Simulation summary

Crystal, Space group, Case, Theory, Remark, Result, experimental value
CuAt, F-43m, -, PBEsol, without LO-TO splitting, highest optical phonon frequency at Γ 129 cm⁻¹, -
Cd1 O1, #221, -, r2SCAN, -, electronic density of states near the Fermi level (within about 0.2 eV) 0.282 states/eV per atom; average band velocity magnitude at EF 1.454 10⁵ m/s; E − EZB 324.1 meV per atom, -
ZnTe, P63/mmc, -, r2SCAN+SOC, -, V/N 23.8 A^3/atom, ZnTe (F-43m): volume 28.22 Å³/atom (diffraction)
NbRu, Pmmn, -, PBEsol, -, electronic density of states near the Fermi level (within about 0.2 eV) 1.319 states/eV per atom; average band velocity magnitude at EF 3.565 10⁵ m/s, -
C1 N1 Ti1 W1, #109, -, PBEsol, -, V/N 9.8 A^3/atom, -
Au1 I2 Tl1, #12, uniaxial strain ε = -1% along [001], DD-r2SCANH, -, computed energy band gap 2.91 eV, -
Hf1 Ni2 P2, #164, -, r2SCAN+rVV10, -, E_form -0.94 eV atom⁻¹, -
Cd3 Cu1, #123, -, PBEsol, doubtful, electronic density of states near the Fermi level (within about 0.2 eV) 0.349 states/eV per atom; average band velocity magnitude at EF 10.10 10⁵ m/s, -
Au1 La1 Sn1 Zn2, #44, -, r2SCAN, -, "electronic density of states near the Fermi level (within about 0.2 eV) 0.342 states/eV per atom; Drude ħω_p (rms average over x, y and z) 5.034 eV; mean ρ0 × λ over crystal directions 15.85 10⁻¹⁶ Ω m²", -
Cd2 S4 Si1, #121, -, LDA, -, computed min. direct gap 2.431 eV, -
Ca1 Ga1 In1 S4, #125, -, HSE06, -, computed min. direct gap 3.506 eV, -
Cd1 O4 V2, #227, -, PBEsol, not the ground state, net magnetic moment μ 0.57 Bohr magnetons per atom, -
Cu1 Rh1 Ta1 Zn1, #119, -, SevenNet-l3i5 (machine-learned potential), -, lowest zone-centre optic mode frequency (negative when imaginary) 92.30 cm⁻¹, -
wurtzite SiC, -, -, PBEsol, without LO-TO splitting, highest optical phonon frequency at Γ 829 cm⁻¹, "SiC (3-layer polytype, F-43m): highest zone-centre phonon 795 cm⁻¹ (Raman)"
Ge4 Ta3 Ti1 Zr4, #121, -, AM05, -, V/N 18.1 A^3/atom, -
NbCuAl, P63/mmc, -, LDA, -, lowest zone-centre optic mode frequency (negative when imaginary) 24.43 cm⁻¹, -